C15 HfV2 (Fd-3m): theory against experiment

Poisson's ratio. Calculations give 0.293 with r2SCANh, 0.365 with r2SCAN, 0.49 with optB88-vdW, 0.478 with revPBE+D3, 0.316 with LAK, 0.261 with PBE0, 0.492 with AM05, 0.473 with LDA, 0.381 with r2SCAN+rVV10, 0.368 with r2SCAN+D4, 0.49 with PBEsol, 0.489 with vdW-DF-cx, 0.488 with vdW-DF3-opt2 and 0.237 with r2SCAN0. Measurements give 0.37 (300 K, ultrasonic).

Density. Calculations give 9.5 g/cm³ with PBE, 9.91 g/cm³ with PBEsol and 9.611 g/cm³ with r2SCAN. Measurements give 9.3 g/cm³ (Laves C15).

Bulk modulus. Calculations give 123 GPa with r2SCANh, 152 GPa with rev-vdW-DF2, 119 GPa with r2SCAN+D4, 154 GPa with AM05, 138 GPa with HSE06+D3, 124 GPa with PBE0, 124 GPa with LAK, 153 GPa with vdW-DF3-opt2, 118 GPa with r2SCAN, 156 GPa with PBEsol, 155 GPa with vdW-DF-cx, 158 GPa with revPBE+D3, 169 GPa with LDA and 122 GPa with r2SCAN+rVV10. Measurements give 117 GPa (sound velocity).

Lattice constant a. Calculations give 7.365 Å with revPBE, 7.326 Å with BEEF-vdW, 7.133 Å with LDA, 7.318 Å with PBE, 7.178 Å with revPBE+D3, 7.291 Å with r2SCAN, 7.384 Å with BLYP, 7.344 Å with rVV10, 7.243 Å with revTPSS, 7.217 Å with PBEsol, 7.218 Å with PBE+D3, 7.224 Å with vdW-DF-cx, 7.43 Å with vdW-DF2 and 7.316 Å with r2SCAN+D3. In the lab it is 7.4 Å (C15 Laves, 298 K).